Calculated properties

Crystal & Symmetry & Functional & Largest atomic moment [μB] & Magnetisation [T] & Lead of parallel spins over the best other order [meV per magnetic atom] & lab value \\
\hline
CCOC & I4/mmm, tetragonal & r2SCAN & 0.50 & 0.00 & -84 & ordered moment = 0.25 μB (for Cu, neutron diffraction) \\